First-principles data

[r2SCAN0] LuScGe₂O₇ [C2, #5]: calculated band gap = 7.06 eV
[r2SCAN meta-GGA] SrNbSbO₆ [Cm, #8], in the unit cell of BaNbSbO₆: calculated band gap = 3.44 eV
[HSEsol] SrPdH4 [Immm], +1.5% shear strain between [001] and [100]: calculated band gap = 2.10 eV
[HSE06 hybrid DFT] B2 NiMn [Pm-3m, #221], +1.6% uniaxial strain parallel to [110]: calculated band gap = 0.00 eV; vs lab value: unstrained NiMn (L1_0, P4/mmm): band gap 0 eV (a metal, no gap)
[DFT (PBEsol)] GdGa₃O₆ [R3, #146], -2.4% uniaxial strain parallel to [0001]: calculated band gap = 2.72 eV
[HSE06 hybrid DFT] In₃GaAs₄ [Amm2, #38]: calculated band gap = 0.57 eV; vs lab value: In3GaAs4 (alloy, F-43m): band gap 0.57 eV (13 K, photoluminescence)
[HSE06 hybrid DFT] TaNb₃Au₆ [Amm2, #38]: calculated band gap = 0.00 eV
[r2SCAN meta-GGA] Mg₂Zr₂Li [I4/mmm, #139]: calculated band gap = 0.00 eV
[r2SCAN+D3(BJ)] Ag₅Cu₃ [P4/mmm, #123]: calculated band gap = 0.00 eV
[HISS] Sc₂Zn₃Ge [R-3m, #166]: calculated band gap = 0.00 eV
[HSE06 hybrid DFT] BeCu₂GeSe₃S [Cm, #8]: calculated band gap = 0.94 eV
[SCAN+rVV10] rhombohedral antimony telluride: calculated band gap = 0.00 eV; vs lab value: band gap 0.3 eV (rhombohedral)
[GW (G₀W₀@HSE06)] Ba3Sc4O9 [R-3]: calculated band gap = 5.65 eV
[PBEsol+DMFT] nickel gallium sulfide [C2/m, #12]: calculated band gap = 1.23 eV; vs lab value: NiGa2S4 (trigonal layered, P-3m1): optical gap 1.5 eV (single crystal, reflectance with Kramers-Kronig analysis)
[HSE06 hybrid DFT] TiPd7 [I4/mmm]: calculated band gap = 0.00 eV
[HSE06 hybrid DFT] CoPtSi₂ [Pmc2₁, #26]: calculated band gap = 0.00 eV
[HSEsol] TaPt [P4/mmm, #123]: calculated band gap = 0.00 eV; vs lab value: TaPt (phase not stated): band gap 0 eV (a metal, no gap)
[PBEsol+DMFT] LuMgTi₄Co₆ [I4/mmm, #139]: calculated band gap = 0.00 eV
[HSE12] HfTaZn₂ [P4/mmm, #123]: calculated band gap = 0.00 eV
[HSE06 hybrid DFT] PoGa2S4 [I4/m]: calculated band gap = 2.54 eV
[DFT (PBEsol)] magnesium boron nitride [P6₃/mmc, #194], under biaxial strain of +1.6% in the (10-10) plane: calculated band gap = 1.30 eV
[HISS] Ti3TaIr2 [Cmmm]: calculated band gap = 0.00 eV
[vdW-DF2] beryllium telluride [P4₂/mnm, #136]: calculated band gap = 2.34 eV; vs lab value: BeTe (F-43m): band gap 2.8 eV
[N12-SX] Pb₂Hg₂Se₃Te [R3m, #160]: calculated band gap = 0.73 eV